Q: What does PBEsol give for orthorhombic NaOH (space group Pbcm, orthorhombic) (+1.5% biaxial strain in the (010) plane)?
A: The volume is 9.7 Å³/atom.
Experimentally, unstrained NaOH (P21/m) has a volume of 10.98 Å³/atom (diffraction).

Task: estimate the PBEsol result for C15 ZrZn2 (space group Fd-3m, cubic).
Answer: volume 16.1 Å³/atom
In the lab, it shows a volume of 16.86 Å³/atom (diffraction).

Q: What does MACE-MPA-0 (machine-learned potential) give for rhombohedral ordered InGa0.5Al0.5Se3 (space group R3, rhombohedral)?
A: The volume is 24.2 Å³/atom.

Q: What does PBEsol give for Pb2SnTiO6 (space group P4mm)?
A: The volume is 13.2 Å³/atom.